| Formula | Space group | System | observed | Functional | Remark | Result |
|---|---|---|---|---|---|---|
| monoclinic niobia (Nb2O5) | Cm | - | Nb2O5 (C2/c): volume = 11.91 Å³/atom (diffraction) | SevenNet-0+D3(BJ) (machine-learned potential) | - | atomic volume 13 Å3/atom |
| tetragonal Hf2Zr4Ni3Pt3Ge6 | P-4m2 | - | - | DFT (LDA) | doubtful: it includes the strain energy of another functional's geometry | enthalpy of formation -0.9 eV per atom |
| Mg3Sn | P63/mmc | (0001) surface, 5.2 Å film | - | DFT-PBEsol | - | surface energy 0.6 J/m^2 |
| galena (lead sulphide) | - | (110) face, thickness t = 10.6 Å | - | DFT-PBE | - | surface energy 0.5 J/m^2 |